DFT results

The (001) surface of Ge1 Nb1 Sc1 [P4/nmm] (thickness t = 14.8 Å) was studied in AM05, where its workfunction equals 2.13 eV.
The (10-11) surface of Pd3S2 [R32] (8.7 Å film) was studied in r2SCAN meta-GGA, where its mean nearest-neighbor separation equals 2.386 Å, its extent of the slab's atomic coordinates along the surface normal equals 6.526 Å and its shortest interatomic contact equals 2.357 Å.
A film, in (110) orientation, of Fe1 Mn4 Ni4 Pt1 (thickness: approx. 9 Å, indexing: ordered cell, substitution: Co for outermost Mn) was studied in HSE06 hybrid DFT, where its workfunction equals 4.00 eV.
Substitutional Pt on the Ir site (Pt_Ir) in B2 Ir1 O6 Rh1 [R-3] (sublattice concentration 1/4) was studied in r2SCAN meta-GGA, where its calculated largest energy gap near the Fermi level equals 0.812 eV and its calculated highest occupied to lowest unoccupied eigenvalue gap equals 0.000 eV.
Within RPA@r2SCAN, Br2 Cl2 Cs1 H2 Rb1 [C2] is found to have a ΔHf of -1.33 eV per atom.
Ge1 In2 Sn1 Te4 [P2/m] was studied in HSE06 hybrid DFT, where its incompressibility equals 46 GPa.
The (11-20) surface of Ge1 La2 Ni3 [P-6m2] (thickness t = 4.1 Å) was studied in r2SCAN meta-GGA, where its mean nearest-neighbor separation equals 2.450 Å, its extent of the slab's atomic coordinates along the surface normal equals 2.641 Å and its shortest interatomic contact equals 2.201 Å.
Within DFT (PBEsol), a neutral vacant S site (Va_S) (site 3 of 5) in Mg2 Pb5 S5 Se2 [Cm] (42-atom cell, chemical potentials of the pure elements) (remark: doubtful: it relaxed to a cell whose proportions differ from the given one's by over 8%) is found to have a defect formation energy of 1.92 eV.
Ir1 W1 [Cmmm] was studied in PET-OMat-S (machine-learned potential), where its volume equals 15.4 Å^3/atom. As measured, Ir1 W1 (Pmma) has a volume of 14.78 Å³/atom (diffraction).
Within r2SCAN meta-GGA, substitutional Te on the S site (Te_S) (site 3 of 5) in Mg1 S5 Se3 Zn7 [Cm] (sublattice concentration 1/10) is found to have an a of 26.65 Å, a b-axis lattice constant of 3.941 Å, a length of lattice vector c of 6.824 Å, an average distance from the dopant site to its 4 nearest neighbors of 2.569 Å and a change in average atomic volume of 2.558 %.
Within PBEsol+DMFT, substitutional Zr on the Ti site (Zr_Ti) in Ga1 S8 Ti2 V2 [Imm2] (sublattice concentration 1/4) is found to have a highest long-lived on-site d-electron moment in the paramagnetic (PM) phase of 1.044 μ_B and a maximum equal-time d-shell moment of 2.024 μ_B.
Within optB86b-vdW, substitutional Lu on the Y site (Lu_Y) in Al1 Pt3 Si4 Y2 [P-4m2] (sublattice concentration 1/8) is found to have a DOS near EF (about ±0.4 eV) of 0.277 states/eV per atom.